6H-carborundum in P6_3mc
functional: GFN1-xTB (tight binding)
shear modulus (Hill average): 135.7 GPa
Young's modulus (Hill average): 333.2 GPa
elastic constant C11: 399.2 GPa
elastic constant C12: 125.5 GPa
elastic constant C13: 84.57 GPa
elastic constant C33: 450.2 GPa
experimental value: shear modulus 195 GPa (α (mainly 6H), ceramic, hot-pressed, Al-based sintering aid, ultrasonic wave speeds), Young's modulus 450 GPa (6H, approximate value), C11 500 GPa (6H, 70 to 300 K), C12 92 GPa (6H, single crystal, 298 K, mixed polytype specimen, predominantly 6H), C13 52 GPa (6-layer polytype, single crystal, 300 K), C33 560 GPa (6H)